Computed values

compound; symmetry; method; volume [Å³ per atom]; measured
antiperovskite Ca3SnO; #221; r2SCAN; 22.4; volume = 22.59 Å³/atom (diffraction)
Ta3Co3Rh2; #38; HISS; 13.7; -
Na2SrSnBr6; #146; PET-OMAD-S (machine-learned potential); 32.5; -
PtS2 (platinum disulfide); #186; sX-LDA; 18.5; PtS2 (P-3m1): volume = 18.26 Å³/atom (diffraction)